{"compound": "MgF₂", "space_group": "P4₂/mnm", "system": "(110) cleavage, rutile-type structure, cut between atomic planes 0.69 Å apart, with F outermost on both sides", "method": "r²SCAN", "traction (at a rigid opening of 0.15 Å) [GPa]": 10.7, "traction (at a rigid opening of 0.3 Å) [GPa]": 14.4, "traction (at a rigid opening of 0.4 Å) [GPa]": 14.9, "traction (at a rigid opening of 0.45 Å) [GPa]": 14.8, "traction (at a rigid opening of 0.6 Å) [GPa]": 13.9, "traction (at a rigid opening of 0.8 Å) [GPa]": 11.7}
{"compound": "perovskite-phase SrTiO₃ with Zr occupying 1 of the Ti sites in 4 formula units", "system": "(001) film at -2% biaxial strain, space group P4", "method": "r2SCAN+rVV10", "remark": "not checked against measurements; for one orientation of the dopants", "effective coordination number of Zr": 6, "largest displacement of Zr from its ideal site [Å]": 0.03, "mean bond length of Ti [Å]": 1.937, "shortest bond of Ti [Å]": 1.846, "effective coordination number of Ti": 5.7, "largest displacement of Ti from its ideal site [Å]": 0.16}
{"compound": "O vacancy in a-InGaZnO₄", "system": "mean over samples", "method": "r2SCAN + transition-state theory", "remark": "a learned potential made the glass; not checked against measurements", "log10 of the defect's diffusivity in cm²/s (at 100 °C, Fermi level at the conduction band minimum, with trapping at charge 0)": -19.1, "log10 of the defect's diffusivity in cm²/s (at 200 °C, Fermi level at the conduction band minimum, with trapping at charge 0)": -15.4, "log10 of the defect's diffusivity in cm²/s (at 300 °C, Fermi level at the conduction band minimum, with trapping at charge 0)": -12.9, "log10 of the defect's diffusivity in cm²/s (at 400 °C, Fermi level at the conduction band minimum, with trapping at charge 0)": -11.3}
{"compound": "tolbachite (CuCl₂)", "expt.": "ordered moment = 0.5 μB (for Cu, at 2 K, by neutron diffraction, on a powder)", "method": "r2SCAN+rVV10//rev-vdW-DF2", "remark": "open d shells are described poorly without a U; only collinear orders in a small cell were searched", "net magnetic moment per formula unit [μB]": 1, "largest atomic moment [μB]": 0.57}
{"compound": "gaseous SiH2(CF3)", "system": "name: dihydrido(trifluoromethyl)silicon", "method": "binary-encounter-Bethe (BEB) theory on Hartree-Fock orbitals with an ωB97M-V threshold", "remark": "not checked against measurements", "total electron-impact ionization cross section at 10 eV [Å²]": 0.0686, "total electron-impact ionization cross section at 12 eV [Å²]": 0.293, "total electron-impact ionization cross section at 15 eV [Å²]": 0.704, "total electron-impact ionization cross section at 20 eV [Å²]": 1.79, "total electron-impact ionization cross section at 30 eV [Å²]": 4.20, "total electron-impact ionization cross section at 50 eV [Å²]": 6.61}
{"compound": "interstitial hydrogen near the SiO₂-on-Si₀.₇₅Ge₀.₂₅(001) interface, Si₀.₇₅Ge₀.₂₅ strained to Si", "system": "5.6 Å into the amorphous SiO2 from interface 1, bonded to 1 O at charge +1, bonded to 1 Si at charge -1", "method": "HSE06", "remark": "one site in one model; its depth differs with its charge; this method missed its lab check", "effective correlation energy U (charge 0) [eV]": -1.31}
{"compound": "pristine Mo(110)", "system": "C atom (bonded to 3 H and C) of intact adsorbed RuCpEt(CO)2, coverage 0.89 per nm²", "method": "RPBE ΔSCF on r2SCAN+rVV10 geometries", "remark": "not checked against measurements", "core-level C 1s binding-energy shift (relative to C bonded to 3 H and C in gaseous RuCpEt(CO)2, after adding the adsorbate-free surface's work function) [eV]": -0.99}
{"compound": "gas-phase reaction RhH(PF3)4 → RhH(PF3)3 + PF3", "method": "a collision-limit estimate on r2SCAN-D4//PBE0-D3(BJ) with Lindemann falloff", "remark": "not checked against measurements", "log10 of an upper bound on the rate constant in s⁻¹ (300 °C, in 100 Pa of N2)": 6.4}
{"compound": "wurtzite Al₀.₈₃Sc₀.₁₇N containing 16.7 at.% yttrium relative to total cations", "system": "stress-free, one quasi-random Al32Sc8Y8N48 cell", "method": "r2SCAN+rVV10", "effective coordination number of N": 3.6, "mean bond length of N [Å]": 1.956}
{"compound": "SiO₂", "space_group": "P3₁21", "system": "(101̄1) cleavage, α-quartz structure, a corrugated cut whose sides interlock by 0.76 Å, with O outermost on both sides", "method": "r²SCAN", "remark": "the electronic state may change as the cut opens; this cut was chosen for its relaxed work, and a flat one may break fewer bonds; the indices depend on the axes' setting, which may be turned 180° about c from the usual one", "rigid separation energy (at a rigid opening of 1.05 Å) [J/m²]": 3.941, "rigid separation energy (at a rigid opening of 1.4 Å) [J/m²]": 4.976, "rigid separation energy (at a rigid opening of 1.9 Å) [J/m²]": 5.728, "rigid separation energy (at a rigid opening of 2.6 Å) [J/m²]": 5.985, "rigid separation energy (at a rigid opening of 3.6 Å) [J/m²]": 6.311, "rigid separation energy (rigidly separated, far apart) [J/m²]": 6.106}
{"compound": "1,3-cyclohexadiene on the Ru(0001) surface", "system": "chd: 1,3-cyclohexadiene", "method": "rev-vdW-DF2", "shortest bond from adsorbate C to surface Ru [Å]": 2.16, "shortest bond from adsorbate H to surface Ru [Å]": 1.87, "longest C-C bond length within the adsorbate [Å]": 1.53, "C-H bond length within the adsorbate [Å]": 1.16}
{"compound": "free pair of neutral sulfur and gold atoms", "system": "lowest electronic state found", "method": "scalar-relativistic r2SCAN", "highest occupied orbital energy (0.3 Å apart) [eV]": -3.99, "highest occupied orbital energy (0.35 Å apart) [eV]": -3.34, "highest occupied orbital energy (0.4 Å apart) [eV]": -2.79, "highest occupied orbital energy (0.45 Å apart) [eV]": -2.42, "highest occupied orbital energy (0.5 Å apart) [eV]": -2.20, "highest occupied orbital energy (0.6 Å apart) [eV]": -2.06}